HgSb [Pbca] / PBEsol / cell volume per atom 28.8 Å3/atom
monoclinic In2GeHfO7 [Cm] / PBE (remark: doubtful) / reciprocal of the direction-averaged inverse hole effective mass 2.200 m0
GaS, atomically thin sheet, uniaxial strain of -0.75% in the sheet plane, transverse to the shortest primitive vector / PBEsol (remark: doubtful) / average nearest-neighbor distance ⟨dNN⟩ 2.321 Å / shortest Ga nearest-neighbour distance 2.321 Å
t-Se, +1% biaxial strain parallel to (0001) / PBE+D3(BJ) (remark: without LO-TO splitting) / highest optical phonon frequency at Γ 205 cm^-1; vs observed: unstrained Se (P3221): highest zone-centre phonon 237 cm⁻¹ (Raman-active A1 mode)
wurtzite GaSb / PET-MAD-S 1.6+D3(BJ) (machine-learned potential) / bulk modulus B 52 GPa; vs observed: GaSb (F-43m): bulk modulus 56.5 GPa
monoclinic Mo5Nb3N8 [Cm], +1.6% axial strain in the [100] direction / PBE / a-axis length 10.15 Å / b lattice parameter 5.769 Å / lattice parameter c 5.717 Å / ρ 8.639 g cm⁻³ / average nearest-neighbor distance ⟨dNN⟩ 2.188 Å / shortest N nearest-neighbour distance 2.172 Å
tetragonal Ni2HfSi2 [I4/mmm], +2% axial strain in the [001] direction / PBE / mean density of states in a window of roughly ±0.2 eV centred on EF 0.555 states/eV per atom
trigonal SnGe [P3m1] / PBEsol / cell volume per atom 28.6 Å3/atom
Pb2AlNbO6 [P4/mmm] / PBE (remark: doubtful) / average electron effective mass 0.43 m0
tetragonal Al2FeMn [P4/mmm], -1% axial strain in the [100] direction / PBEsol / lattice parameter c 5.963 Å / ρ 5.660 g cm⁻³ / average nearest-neighbor distance ⟨dNN⟩ 2.475 Å / shortest Mn nearest-neighbour distance 2.569 Å / maximum distance from Mn to its first-shell neighbors 2.981 Å / average Poisson strain 0.321 %
Sn3S2Se [P-3m1], -0.5% uniaxial strain along [11-20] / PET-MAD-S 1.6 (machine-learned potential) / cell volume per atom 25.6 Å3/atom
monoclinic SnHfSe4 [P2/m] / PBE+D3(BJ) / DOS at EF 0.242 states/eV per atom
Ga4N3Sb [P3m1], at 2 GPa / r²SCAN+rVV10 / mean density of states in a window of roughly ±0.2 eV centred on EF 0.133 states/eV per atom
orthorhombic Al8Cu3Ir [C222], +3% biaxial strain parallel to (010) / PBE / calculated bandgap 0.00 eV
monoclinic TaGaBa4O8 [C2/m], +1.2% axial strain in the [100] direction / HSE06@PBE / calculated Eg^dir 5.004 eV
Pb2ZrTiO6 [P4mm], -1.2% biaxial strain in the (001) plane / PBEsol / cell volume per atom 13.4 Å3/atom
hexagonal MnNi [P-6m2] / PBE (remark: doubtful) / ρ 8.787 g cm⁻³ / average nearest-neighbor distance ⟨dNN⟩ 2.470 Å / a-axis length 2.470 Å / lattice parameter c 4.065 Å / average nearest-neighbor distance at the 12-coordinate Mn site 2.476 Å
Y2Sc3InSb6 [Cm] / PET-OMat-S (machine-learned potential) (remark: without LO-TO splitting) / highest optical phonon frequency at Γ 209 cm^-1
β-Ge3N4, +2% biaxial strain parallel to (0001) / PET-OMAD-S (machine-learned potential) / cell volume per atom 12.8 Å3/atom
MoSSe [P-6m2], -0.75% biaxial strain in the (0001) plane / LDA / average electron effective mass 0.49 m0
Sn3S2Se4, atomically thin sheet / optB88-vdW (remark: doubtful) / average electron effective mass 0.35 m0
rhombohedral Co8GeSi7 [R3] / PBEsol / formation energy -0.67 eV atom⁻¹
ScAlN2 [I-42d] / r2SCAN / cell volume per atom 12.3 Å3/atom
trigonal Zr3C2N [P-31m] / PET-OMat-S (machine-learned potential) / G_VRH 139.6 GPa / E_Hill 346.1 GPa / relative energy vs. P6322 ordering -0.020 meV atom⁻¹
rhombohedral AlGa2LuO6 [R3] / SevenNet-0 (machine-learned potential) / formation energy -2.56 eV atom⁻¹
rhombohedral LaSm [R-3m], +0.75% axial strain in the [1-100] direction / PET-OMat-S (machine-learned potential) / strain energy Es 0.232 meV atom⁻¹ / uniaxial stress (+ tensile, − compressive) 0.274 GPa
orthorhombic HfCoRbF7 [Cmcm] / PBE+U / formation energy -3.44 eV atom⁻¹
orthorhombic Al2CuCo [Cmme], +3% biaxial strain parallel to (001) / PBEsol / mean density of states in a window of roughly ±0.2 eV centred on EF 0.133 states/eV per atom / strain energy Es 24.38 meV atom⁻¹ / average in-plane stress (tensile positive) 9.922 GPa
cubic Pr [Fm-3m] / LDA (VWN) / net magnetization 1.71 μ_B/atom
2H-WSe2 [P63/mmc] / LDA / cell volume per atom 19.5 Å3/atom; vs observed: volume 20.26 Å³/atom (diffraction)
Ni2GeSi [Pmc21] / PBE (remark: doubtful: it includes the strain energy of another functional's geometry) / formation energy -0.34 eV atom⁻¹
trigonal Si3C2Ge [P3m1] / PET-OMat-S (machine-learned potential) / formation energy 0.08 eV atom⁻¹